{"formula": "BaAu2S2", "sg": "I41/amd", "experiment": "volume = 26.10 Å³/atom (293 K, diffraction)", "xc": "r²SCAN+rVV10", "cell volume per atom [Å^3/atom]": 26.3}
{"formula": "BaNbO2N", "sg": "P31", "xc": "r²SCANh", "remark": "without LO-TO splitting", "highest Γ-point phonon frequency [cm^-1]": 925}
{"formula": "NdCd4", "sg": "Imma, no. 74", "xc": "DFT (r2SCAN)", "mass per unit volume [g cm⁻³]": 8.11, "Fermi-level density of states [per eV per atom]": 0.59}
{"formula": "hafnium dinitride (HfN2)", "sg": "Pa-3, no. 205", "xc": "DFT (r2SCAN)", "bulk modulus B0 [GPa]": 249}
{"formula": "Ag2HgSiTe4", "sg": "Pmn2_1, no. 31", "xc": "DFT (r2SCAN)", "bulk modulus B0 [GPa]": 43}
{"formula": "AgHg2InS4", "sg": "I-42m, no. 121", "xc": "r²SCAN+rVV10", "elastic shear modulus [GPa]": 13, "Young modulus [GPa]": 36}
{"formula": "K2Te3", "sg": "Pnma", "xc": "r²SCAN+rVV10 with independent particles and HSE06's gap, where absorption reaches 1 per μm", "remark": "by direct transitions alone, 0.54 eV above the indirect gap", "optical absorption edge taken at α = 1 μm⁻¹ [eV]": 1.80}
{"formula": "Pb3MgSe2S2", "sg": "I4/mmm, no. 139", "xc": "DFT (r2SCAN)", "formation energy per atom [eV/atom]": -0.81}
{"formula": "α-VO(SO4)", "sg": "P4/n", "case": "temperature: 300", "xc": "r²SCAN+U", "r2SCAN+U BTE 4ph share of heat-carrying phonon scattering at T = 300 K [%]": 10.8, "thermal-conductivity-weighted median phonon mean free path Λ50 at 300 K (Boltzmann transport, r2SCAN with Hubbard U) [nm]": 30.0}
{"formula": "WRhPt", "sg": "Imm2, no. 44", "xc": "DFT (r2SCAN)", "cell volume per atom [Å^3/atom]": 14.7}
{"formula": "K5CuO4(011)", "sg": "P2_1/c, no. 14", "xc": "r²SCAN+U", "remark": "perhaps lowered by a distortion", "γ_surf [J m⁻²]": 0.39}
{"formula": "Heusler ScPd2Sn", "xc": "r²SCAN+rVV10", "bulk modulus B0 [GPa]": 143}
{"formula": "Ta2Fe4ZnSn", "sg": "P4/mmm, no. 123", "xc": "r²SCAN+rVV10", "mass per unit volume [g cm⁻³]": 11.41, "ΔE vs. competing phases [meV atom⁻¹]": 76, "E_coh [eV/atom]": 5.20, "Fermi-level density of states [per eV per atom]": 0.42}
{"formula": "ZnGaGeN3", "sg": "Cc, no. 9", "experiment": "ZnGaGeN3 (alloy, P63mc): band gap = 3.03 eV (diffuse reflectance)", "xc": "hybrid DFT (HSE06)", "computed bandgap energy [eV]": 3.22}
{"formula": "Li2Y6N7", "sg": "R-3, no. 148", "xc": "DFT (r2SCAN)", "mass per unit volume [g cm⁻³]": 5.21, "ΔE vs. competing phases [meV atom⁻¹]": 116, "E_coh [eV/atom]": 5.63, "Fermi-level density of states [per eV per atom]": 0.49}
{"formula": "KGa2(N3)N2", "sg": "Cmc2_1, no. 36", "xc": "DFT (r2SCAN)", "cell volume per atom [Å^3/atom]": 13.5}